Calculated properties

According to MACE-MPA-0 (machine-learned potential), Al2NiCo in No. 63 has an average volume per atom of 11.8 Å3/atom.
According to CHGNet 0.3.0 (machine-learned potential), molybdenum phosphide in No. 187 has a lowest zone-centre optic mode frequency (negative when imaginary) of 256.2 1/cm.
At the PBE+D3(BJ) level, NbBiTe4 in No. 11 shows an average volume per atom of 28.2 Å3/atom.
According to EAM (force field), NiCoAl in F-43m (-2.25% biaxial strain in the (001) plane) has an average volume per atom of 13.1 Å3/atom.
According to PBE+U, WMn6Sr4O16 in No. 119 has a formation energy per atom of -2.35 eV/atom.
At the SevenNet-0 (machine-learned potential) level, Mg6HgSn in P4/mmm shows an average volume per atom of 22.1 Å3/atom.
At the PET-OMat-S (machine-learned potential) level, Al5GaN6 in No. 156 shows an average volume per atom of 10.8 Å3/atom.
According to GFN1-xTB (tight binding), silicon in No. 206 has an aggregate shear-wave velocity VS of 4.209 km s⁻¹ and a Debye temperature ΘD from the average sound velocity of 511.5 K. Experiment gives Si (Ia-3) a Debye temperature of 517 K (polycrystal, calorimetric, low-temperature heat capacity). Experiment gives Si (Fd-3m) a transverse speed of sound of 5.35 km/s (298 K, isotropic average from elastic moduli).
At the GGA-PBEsol level, NbTaAgLiO6 in No. 146 (-1% uniaxial strain along [1-100]) shows a ΔE vs. the undeformed cell of 0.661 meV/atom and an axial stress under uniaxial loading (tensile positive) of -1.614 GPa.
According to MACE-MPA-0+D3(BJ) (machine-learned potential), InAlN2 in No. 156 has an average volume per atom of 12.9 Å3/atom.
At the PET-OMat-S (machine-learned potential) level, Ni2NCl in No. 156 (remark: without LO-TO splitting) shows a highest optical phonon frequency at Γ of 695 1/cm.
According to PET-OMat-S (machine-learned potential), WSnNa2O6 in No. 148 has an average volume per atom of 12.2 Å3/atom.
According to AM05, Y2Ca2CAs2 in No. 187 (remark: doubtful) has a density of states within about 0.2 eV of the Fermi energy of 0.106 states/eV per atom.
At the PBEsol+D3(BJ) level, LaCeO3 in P3m1 (+0.8% biaxial strain in the (0001) plane) shows a largest atomic spin magnetic moment of 0.784 μB.
According to PW91, platinum dialuminide in No. 123 has a density of states within about 0.2 eV of the Fermi energy of 0.416 states/eV per atom and an average Fermi velocity of 8.107 10⁵ m/s.
At the AM05 level, Ta2SnBa3O9 in No. 194 (remark: doubtful) shows an effective mass of electrons of 1.12 m0.